First-principles data

When Sc2VS4Cl2 (I4/mmm, No. 139) is calculated with PBE, the largest local spin magnetic moment μ_spin is 1.126 Bohr magnetons.
We ran PBE+U on CuFePO4 (Pnma, No. 62) and found that its largest local spin magnetic moment μ_spin is 3.750 Bohr magnetons.
When VHf2NbO8 (I-4, No. 82) is calculated with AM05, the largest local spin magnetic moment μ_spin is 1.433 Bohr magnetons.
We ran r2SCAN on Mn11ZnO16 (C2) and found that its largest local spin magnetic moment μ_spin is 4.430 Bohr magnetons.
We ran PBEsol on hexagonal Gd2O3 (P-3m1) (-1.5% uniaxial strain along [1-100]) and found that its largest local spin magnetic moment μ_spin is 6.757 Bohr magnetons, its strain energy is 1.026 meV atom⁻¹ and its σ_uniaxial (tensile > 0) is -1.539 GPa.
When La2Cr2In (Pbam, No. 55) is calculated with PBE, the largest local spin magnetic moment μ_spin is 2.670 Bohr magnetons.
When Eu3Sb2As2 (Fdd2) is calculated with PBE+U, the largest local spin magnetic moment μ_spin is 6.730 Bohr magnetons.
When MgFeB3O7 (Cmme, No. 67) is calculated with PBE+U, the largest local spin magnetic moment μ_spin is 4.300 Bohr magnetons.
When ilmenite-type TiMnO3 is calculated with LDA (remark: not the ground state), the largest local spin magnetic moment μ_spin is 3.852 Bohr magnetons. As measured, it has an ordered moment of 4.55 μB (powder, for Mn, 4.2 K, neutron diffraction).
We ran WC on gaspéite (NiCO3) ((0001) plane strained biaxially by +1%, remaining dimensions unchanged) and found that its largest local spin magnetic moment μ_spin is 1.552 Bohr magnetons. In experiments on NiCO3 (R-3c), the ordered moment is 1.9 μB (for Ni, at 4.5 K, by neutron diffraction, on a powder).
We ran r2SCAN on spinel HgCr2S4 and found that its largest local spin magnetic moment μ_spin is 3.033 Bohr magnetons. As measured, HgCr2S4 (Fd-3m) has an ordered moment of 2.71 μB (for Cr, 4.2 K).
When FeIr (R-3m, No. 166) ((0001) plane strained biaxially by +3%, remaining dimensions unchanged) is calculated with PBEsol, the largest local spin magnetic moment μ_spin is 2.730 Bohr magnetons, the strain energy is 43.21 meV atom⁻¹ and the avg. in-plane stress (+ = tension) is 16.87 GPa.
We ran PBE0 on cubic perovskite KNiF3 (Pm-3m, No. 221) (biaxially strained by +1.5% in the (001) plane) (remark: not the ground state) and found that its largest local spin magnetic moment μ_spin is 1.830 Bohr magnetons. Measurements on unstrained KNiF3 (perovskite, Pm-3m) find an ordered moment of 1.9 μB (for Ni, neutron diffraction).
We ran PBEsol on rhombohedral perovskite LaCrO3 (+0.75% uniaxial strain parallel to [0001]) and found that its largest local spin magnetic moment μ_spin is 2.531 Bohr magnetons, its strain energy is 0.403 meV atom⁻¹ and its σ_uniaxial (tensile > 0) is 1.689 GPa. When unstrained LaCrO3 (perovskite, Pnma) is measured, the ordered moment is 2.8 μB (for Cr).
When YFeS3 (Pm-3m, No. 221) is calculated with PBE (remark: doubtful), the largest local spin magnetic moment μ_spin is 2.343 Bohr magnetons.
When GdY2Ni3Ga (Cmcm, No. 63) is calculated with PBE+U, the largest local spin magnetic moment μ_spin is 6.950 Bohr magnetons.
We ran LDA on a two-dimensional (2D) nanosheet of GeCrTe3 (biaxial strain ε∥ = +1.6%) and found that its largest local spin magnetic moment μ_spin is 2.792 Bohr magnetons.
When Fe2OF3 (Cmcm, No. 63) (biaxially strained by +1% in the (001) plane) is calculated with LDA+U (remark: not the ground state), the largest local spin magnetic moment μ_spin is 4.058 Bohr magnetons.
We ran PBE on TaNbV2Ni2 (Amm2, No. 38) and found that its largest local spin magnetic moment μ_spin is 0.000 Bohr magnetons.
We ran PBE on NaFeO2 (C2/m, No. 12) (biaxially strained by -1% in the (100) plane) and found that its largest local spin magnetic moment μ_spin is 3.776 Bohr magnetons, its strain energy is 1.602 meV atom⁻¹ and its avg. in-plane stress (+ = tension) is -2.135 GPa. Measurements on unstrained NaFeO2 (β, Pna21) find an ordered moment of 4.2 μB (for Fe, 290 K).
When Li6FeCl8 Suzuki phase is calculated with PBE, the largest local spin magnetic moment μ_spin is 3.508 Bohr magnetons.
We ran PBE on Cs6NiCdO2 (P-6m2) and found that its largest local spin magnetic moment μ_spin is 0.765 Bohr magnetons.
We ran HSE06 on GdYPt2Bi2 (R3m, No. 160) and found that its largest local spin magnetic moment μ_spin is 6.909 Bohr magnetons.
We ran PBE on beta-Mn2V2O7 (biaxially strained by +3% in the (100) plane) and found that its largest local spin magnetic moment μ_spin is 4.259 Bohr magnetons, its strain energy is 11.01 meV atom⁻¹ and its avg. in-plane stress (+ = tension) is 4.726 GPa. When unstrained Mn2V2O7 (alpha, triclinic, P-1) is measured, the ordered moment is 5.19 μB (single crystal, for Mn, 4 K, single-crystal neutron diffraction refinement).